| Compound | Symmetry | System | Theory | Result | lab value |
|---|---|---|---|---|---|
| Ba2GeO3 | Pnma | - | r²SCAN | volumetric mass density 5.94 g/cm³; signed distance to the hull of all other phases (positive above) 65 meV per atom; cohesive energy 5.21 eV/atom | - |
| V2NbAs3 | P-6m2, #187 | - | r²SCAN | atomic volume 17 Å^3/atom | - |
| OsKCs2O6 | Fmm2, #42 | - | HSE06 | formation energy from the elements -1.2 eV/atom | - |
| PBrCl4 | P4/nmm, #129 | - | r²SCAN+rVV10 | formation energy from the elements -0.7 eV/atom | - |
| MoMn2O6 | C2/c, #15 | - | r²SCAN+U | volumetric mass density 4.54 g/cm³; signed distance to the hull of all other phases (positive above) 76 meV per atom | - |
| CdCo2Zr2 | P4/mbm, #127 | double counting: fixed, bands: r2scan, kelvin: 600 | r²SCAN+DMFT at 600 K with a fixed double counting, paramagnetic | paramagnetic DMFT band gap 0.0 eV; mass enhancement m*/m from DFT+DMFT 1.29; electronic specific heat coefficient γ per formula unit from dynamical mean-field theory 14.2 mJ/(mol K²); largest long-time local moment (z component, paramagnetic DMFT) 0.24 μB; maximum DMFT instantaneous local moment √⟨m_z²⟩ 1.40 μB | - |
| NiTi | R3m, #160 | - | r²SCAN | total magnetic moment per atom 0.0 μ_B/atom | - |
| IrCo | P63/mmc, #194 | (20-23) surface plane | r²SCAN | specific surface energy 2.5 J/m² | - |
| TcPt2O6 | P-31m, #162 | - | HSE06 | calculated direct band gap 2.22 eV | - |
| CoBaTe3 | Pnma, #62 | - | r²SCAN | atomic volume 30 Å^3/atom | - |
| W7Ge | Im-3m, #229 | - | r²SCAN | bulk elastic modulus 293 GPa | - |
| HfPdO4 | Pca21, #29 | - | r²SCAN | atomic volume 11 Å^3/atom | - |
| SnInV4Ta2 | P4/mmm, #123 | - | r²SCAN | atomic volume 17 Å^3/atom | - |
| Hf2CO2 | P-3m1, #164 | - | r²SCAN+rVV10 | formation energy from the elements -2.7 eV/atom | - |
| Pd3AgGe | P4/nmm | - | the learned potential PET-MAD, at its own relaxed structure and not DFT's | MLIP-relaxed volume 16.21 Å^3/atom; ML-potential energy of formation for structures optimised with the same potential -0.342 eV/atom; ML-potential decomposition energy (negative if stable, all structures relaxed with the same potential) 22 meV per atom | - |
| MoCrB4 | P3m1 | - | r²SCAN | bulk elastic modulus 271 GPa | - |
| Mo3Cr2N6 | Cm, #8 | - | r²SCAN | energy gain of the most stable altermagnetic configuration over the lowest non-altermagnetic one -1.5 meV per magnetic atom | - |
| Pd2La2S5 | Amm2, #38 | - | r²SCAN+rVV10 | total magnetic moment per atom 0.0 μ_B/atom | - |
| Hg2CuPtPd2 | P4mm, #99 | - | r²SCAN | total magnetic moment per atom 0.0 μ_B/atom | - |
| Be3RuCo2 | C2/m, #12 | (010) surface plane | r²SCAN | specific surface energy 2.5 J/m² | - |
| SeO2 | Ama2, #40 | - | r²SCAN+rVV10 | atomic volume 14 Å^3/atom | SeO2 (P42/mbc): volume = 14.65 Å³/atom (173 K, diffraction) |
| Mn11V3Nb4 | P-3m1, #164 | (10-12) surface plane | r²SCAN | specific surface energy 2.3 J/m² | - |
| CoVB8 | P21/c, #14 | - | r²SCAN | maximum magnetic moment on an individual atom 0.85 μB; saturation magnetization 0.15 T; magnitude of the spin polarization at the Fermi level 20 %; energy advantage of parallel spin alignment over the best alternative arrangement 11 meV per magnetic atom | - |
| Os2Mg2O7 | I4122, #98 | - | r²SCAN | formation energy from the elements -1.7 eV/atom | - |